Q: What does HSE06 hybrid DFT give for Mg2Ti4CN (space group No. 164) (remark: without LO-TO splitting)?
A: The highest optical phonon frequency at Γ is 660 cm^-1.

Q: What does HSE03 give for Au2HgSnTe4 (space group No. 121)?
A: The calculated bandgap energy is 0.00 eV.

Task: estimate the SevenNet-0 (machine-learned potential) result for D0a MoNi3.
Answer: cell volume per atom 11.9 Å3/atom
Measurements on it find a volume of 11.90 Å³/atom (diffraction).

Q: What does PET-OMAD-S (machine-learned potential) give for CaPtCu4 (space group No. 187)?
A: The cell volume per atom is 15.1 Å3/atom.

Q: What does MS-PBEl give for BaFe2PAs (space group No. 107) (+0.75% axial strain in the [100] direction)?
A: The density of states within about 0.2 eV of the Fermi energy is 0.578 states/eV per atom, the strain energy E_s is 0.441 meV/atom and the uniaxial tensile stress (negative in compression) is 1.012 GPa.

Task: estimate the rSCAN result for Ag2PdSn (space group P4/mmm).
Answer: density of states within about 0.4 eV of the Fermi energy 0.373 states/eV per atom

Task: estimate the r²SCAN+rVV10 result for tungsten trioxide (WO3) (space group No. 113) ((100) in-plane biaxial strain of -0.75%).
Answer: average in-plane stress (tensile positive) -0.340 GPa

Q: What does DFT (PBEsol) give for Ti8Mo2NiPt (space group No. 139) ((100) in-plane biaxial strain of -1.5%)?
A: The lowest zone-center optical phonon frequency (negative if imaginary) is 46.37 cm^-1.